Computed values

Calculations on Zr6NiTe2 [P-62m] with SevenNet-l3i5 (machine-learned potential) yield a volume of 21.4 Å³/atom. Calculations on ZnSiN$_2$ [P3m1] (+1.5% biaxial strain in the (0001) plane) with DFT-PBEsol yield a volume of 10.7 Å³/atom. With DFT-r2SCAN, we obtain for InAu$_2$ [P6$_3$/mmc] a volume of 19.1 Å³/atom. With SevenNet-0 (machine-learned potential), we obtain for LuYO$_3$ [R$\bar{3}$c] a volume of 14.1 Å³/atom. With PET-OMAD-S (machine-learned potential), we obtain for AlGaNAs [P3m1] (-2% biaxial strain in the (0001) plane) a volume of 15.6 Å³/atom. Calculations on A-site-ordered perovskite V$_4$Cu$_3$CaO$_{12}$ with DFT-PBE yield a volume of 9.8 Å³/atom. When it is measured, the volume is 9.66 Å³/atom (diffraction). Calculations on 14H-SiC [P3m1] (+0.8% biaxial strain in the (0001) plane) with GFN1-xTB (tight binding) yield a volume of 11.4 Å³/atom. Experiment gives unstrained SiC (P3m1) a volume of 10.35 Å³/atom (diffraction). Calculations on alumotantite (TaAlO$_4$) with DFT-PBE yield a volume of 10.3 Å³/atom. When TaAlO4 (Pbcn) is measured, the volume is 10.06 Å³/atom (diffraction). Calculations on As$_3$InS$_3$Se$_3$ [R3m] with DFT (LDA) yield a volume of 20.9 Å³/atom. Calculations on Zn$_4$Sb$_2$S [P4/mmm] with PET-MAD-S 1.6 (machine-learned potential) yield a volume of 22.6 Å³/atom. With DFT-PBEsol, we obtain for AlInP$_2$ [P3m1] a volume of 22.8 Å³/atom. With DFT-PBEsol, we obtain for Ti$_5$Te$_2$Se$_2$ [C2/m] (-3.6% biaxial strain in the (100) plane) a volume of 18.1 Å³/atom.